Formula & Space group & Case & Functional & Remark & Result & experiment \\
\hline
Ba2 Br1 H3 & P$\bar{3}$m1 & - & HSE06 & - & calculated largest gap near E$_{F}$ 3.140 eV; calculated energy gap between occupied and unoccupied states 3.140 eV & - \\
Mn5 Nb4 Zr1(110) slab & P4/mmm & 4.3 Å thick & PBEsol & doubtful & density of electronic states g(E) within roughly 0.2 eV on either side of the Fermi level 1.421 states/eV per atom & - \\
L12 PdCu3 & Pm-3m & Hf substituting for Pd, 1 in 8 & PBEsol & - & density of electronic states g(E) within roughly 0.4 eV on either side of the Fermi level 0.389 states/eV per atom & - \\
Hf1 Ra1 S3 & Pm & - & DD-RSH-CAM & - & calculated largest gap near E$_{F}$ 1.587 eV; calculated energy gap between occupied and unoccupied states 1.587 eV & - \\
CaMgIn & P31m & neutral Ar interstitial, 27-atom cell, from the pure elements & BLYP & doubtful: it includes the strain energy of another functional's geometry & defect formation enthalpy ΔH$_{f}$ 3.83 eV & - \\
filled beta-Mn-type Mo$_{3}$Pd$_{2}$N(001) slab & - & 6.8 Å thick & PBEsol & - & density of electronic states g(E) within roughly 0.2 eV on either side of the Fermi level 0.832 states/eV per atom & - \\
Al7 Fe5 La1 & C2 & - & r2SCAN & - & density of electronic states g(E) within roughly 0.4 eV on either side of the Fermi level 0.485 states/eV per atom; spin polarization near the Fermi level -32.65 %; largest local spin magnetic moment μ$_{spin}$ 2.762 μ_B & - \\
C15 TiCo2 & Fd-3m & Y substituting for Ti, 1 in 8 & r2SCAN & - & cell parameter a 6.644 Å; average nearest-neighbor distance at the 16-coordinate dopant site 2.876 Å; change in average atomic volume 3.047 % & - \\
As1 La4 P3 Pd2 Pt2 & Imm2 & - & PBEsol & - & density of electronic states g(E) within roughly 0.4 eV on either side of the Fermi level 0.399 states/eV per atom; ΔH$_{mix}$ relative to La$_{2}$PtPdP$_{2}$ (P$\bar{6}$m2) and La$_{2}$PtPdAs$_{2}$ (P$\bar{6}$m2) 5.116 meV atom⁻¹ & - \\
Cd1 Mg1 S2(010) slab & Pmc2$_{1}$ & 7.0 Å thick & r2SCAN & - & calculated bandgap 2.91 eV & - \\
Co1 I2 O6 & P2$_{1}$ & - & PBEsol & - & formation energy per atom -0.52 eV/atom & Co1 I2 O6 (phase not stated): formation enthalpy = -520.2 kJ/mol (298.15 K) \\
Al3 Ga2 Pt1 Sc3 & P$\bar{6}$2m & - & r2SCAN & - & density of electronic states g(E) within roughly 0.2 eV on either side of the Fermi level 0.247 states/eV per atom & - \\
sphalerite-type CdSe & - & Sc$_\text{Cd}$, 1/16 substitution & HSE06 & - & calculated largest gap near E$_{F}$ 1.576 eV; calculated energy gap between occupied and unoccupied states 0.000 eV & undoped CdSe (sphalerite, F-43m): band gap = 1.7 eV (300 K, direct) \\
rhombohedral LaFeO3 & R-3c & Ca substituting for La, 25% Ca & HSE06 & - & density of electronic states g(E) within roughly 0.4 eV on either side of the Fermi level 0.095 states/eV per atom; spin polarization near the Fermi level 100 %; net magnetic moment of the simulation cell (spin only) 19 μ_B; largest local spin magnetic moment μ$_{spin}$ 4.056 μ_B & - \\
U2RhC2 & I4/mmm & (001) surface, 18.5 Å film & mBEEF & doubtful: it includes the strain energy of another functional's geometry & specific surface energy 1.84 J/m^2 & - \\
As2 C2 Nb3 Ti1 & P3m1 & Ag$_\text{Ti}$, 1/4 substitution & EV93 & - & density of electronic states g(E) within roughly 0.4 eV on either side of the Fermi level 0.333 states/eV per atom & - \\
S6 Se4 Sn5 & P$\bar{3}$m1 & neutral V$_\text{Se}$ (site 2 of 2), calculated in a cell of 45 atoms & HISS & - & calculated largest gap near E$_{F}$ 1.013 eV; calculated energy gap between occupied and unoccupied states 1.013 eV & undoped SnS1.2Se0.8 (alloy, P-3m1): band gap = 1.71 eV (300 K, piezoreflectance) \\
Ni1 Pd3 Si4 & Pm & - & HSE06 & - & density of electronic states g(E) within roughly 0.4 eV on either side of the Fermi level 0.235 states/eV per atom & - \\
Pd3AgCu2 & P4/mmm & neutral Pd vacancy (8-fold site), 24-atom cell & PBEsol & doubtful & density of electronic states g(E) within roughly 0.4 eV on either side of the Fermi level 0.957 states/eV per atom & - \\
S2 Se2 Sn1 Zr1 & Cm & - & r2SCAN & doubtful: the gap is so narrow that the bands may be crossed or inverted & calculated lowest direct band-gap energy E$_{dir}$ 0.557 eV & - \\
Ni8Cu & I4/mmm & - & PBEsol & - & formation energy per atom 0.02 eV/atom & - \\
Rb2AgPS4 & P-1 & neutral Rb vacancy (7-fold site), 32-atom cell & r2SCAN & - & avg. 1NN radial relaxation around the defect (+ outward, − inward) 0.056 Å; largest displacement of a host atom 0.698 Å & - \\
Ni5Ge & Cmme & (110) surface, 4.0 Å film & BEEF-vdW & - & net spin moment 0.32 μ_B/atom & - \\
ReB2-type RuB2 & P63/mmc & (10-10) surface, 5.0 Å film & LDA & doubtful & density of electronic states g(E) within roughly 0.2 eV on either side of the Fermi level 0.325 states/eV per atom & - \\